Computed values

hexagonal AuB₄Mg (P6/mmm) (2/2 SL) was studied in PBEsol+SOC, where its calculated band gap equals 0.0 eV.

Within HSE06, tetragonal NiPdSi (P4/nmm) is found to have a density of states within about 0.4 eV of the Fermi level of 0.115 states/eV per atom.

An isolated sheet of BSe was studied in HSE06+D3, where its lattice constant a equals 3.219 Å, its mean distance to the nearest neighbour equals 1.894 Å and its height between the outermost atoms equals 3.565 Å.

Within r2SCAN+SOC, orthorhombic Ge₂LuY (Pmma) (1/1 SL) is found to have a volume of 22 Å³/atom.

cubic CsI₆KRu (F4̄3m) (1/1 SL) was studied in PBEsol, where its volume equals 38 Å³/atom.

trigonal CdSb₂Zn₂ (P3̄m1) was studied in WC, where its calculated band gap equals 0.0 eV.

rhombohedral CHgN₂ (R3̄m) was studied in PBEsol, where its elastic constant C11 equals 94.25 GPa, its elastic constant C12 equals 72.15 GPa, its elastic constant C13 equals 76.51 GPa, its elastic constant C33 equals 208.6 GPa, its elastic constant C44 equals 7.58 GPa and its highest zone-centre vibration of the computed cell equals 1940 cm⁻¹.

Within rVV10, rhombohedral AcClHI (R3m) is found to have an electron effective mass of 0.64 m_e.

FeReAu2Ga4 (P2/m) (2 + 2 superlattice) was studied in PBEsol, where its volume equals 15 Å³/atom.

CsCl-type MgY was studied in MACE-MPA-0 (machine-learned potential), where its volume equals 28 Å³/atom. Experiment gives it a volume of 27.37 Å³/atom (diffraction).

orthorhombic Co₂HfMn₂Zn (Imm2) (1/1 SL) was studied in r²SCAN (remark: not the ground state; doubtful: it relaxed to a cell whose proportions differ from the given one's by over 8%), where its density of states within about 0.4 eV of the Fermi level equals 0.697 states/eV per atom, its spin polarisation near the Fermi level equals -31.15 %, its shear modulus (Hill average) equals 62.93 GPa, its Young's modulus (Hill average) equals 160.7 GPa, its highest zone-centre vibration of the computed cell equals 358.4 cm⁻¹ and its largest spin moment on one atom equals 3.161 μB.

Within WC, hexagonal AuB₂ (P6/mmm) is found to have a formation energy of 0.7 eV/atom.

trigonal AsPRu₃ (P3m1) (1/1 SL) was studied in PET-OMAD-S (machine-learned potential), where its formation energy equals -0.3 eV/atom.

tetragonal MgMnSe₂ (P4/mmm) (1/1 SL) was studied in HSE06 (remark: not the ground state), where its magnetic moment equals 1.2 μB/atom.

A sheet of SiP was studied in HSEsol, where its electron affinity equals 4.4 eV.

monoclinic Ba₂Ca₄SeTe₅ (C2/m) was studied in PET-OMAD-S+D3(BJ) (machine-learned potential), where its volume equals 32 Å³/atom.